| formula | symmetry | method | calculated band gap [eV] | measured |
|---|---|---|---|---|
| Be3BN3 | P63/mmc | DD-RSH-CAM | 4.94 | - |
| wurtzite aluminium phosphide | P63mc | DD-RSH-CAM | 2.87 | AlP (zincblende, F-43m): band gap = 2.41 eV (298 K, indirect) |
| ZnPdO2 | P42/mmc | HSE06 | 2.02 | - |
| Ca3V2H4Si2O8 | P-1 | HSE06 | 3.29 | - |
| CdBe4Te5 | P21 | an optimally tuned hybrid with spin-orbit coupling | 2.90 | - |
| Sn4Se3S | R3m | HSE06 | 0.60 | Sn4Se3S (alloy, Pnma): band gap = 0.94 eV (300 K) |
| Ba2ZrS4 | I4/mmm | HSE06 | 1.32 | - |
| Cd2NbSbO7 | Imma | r2SCAN | 2.32 | - |
| La3Ge2Si | Pnma | HSE06 | 0.00 | - |
| KNaCaSnO4 | I-4 | HSE06 | 4.36 | - |
| ZrC8 | P6/mmm | r2SCAN | 0.00 | - |
| AgHgVO4 | Fdd2 | HSE06 | 2.87 | - |
| B2 strontia | - | HSE06 | 4.33 | SrO (Fm-3m): band gap = 5.8 eV |
| HgZn2Ge3I12 | P1 | r2SCAN | 1.15 | - |
| CoPd9 | P4/mmm | r2SCAN | 0.00 | - |
| Cu16Zn8Sn8OTe7Se24 | P1 | HSEsol | 0.56 | - |
| Ca15Pd(O2)16 | I4/mmm | HSE06 | 2.07 | - |
| Lu7YInAl7O24 | P-1 | PBE0 | 7.78 | - |
| Sn(PO4)(OH)·H2O | P21/c | r2SCAN | 3.99 | - |
| cubic perovskite RbMgF3 | Pm-3m | HSE06 | 9.60 | - |
| FeCoGe2 | P21 | HSE06 | 0.00 | - |
| Li5AuO4 | C2/m | DD-r²SCANH with spin-orbit coupling | 5.19 | - |
| SrBe2P2 | I4/mmm | HSE06 | 1.32 | - |
| CuHfF7 | P21 | HSE06 | 3.59 | - |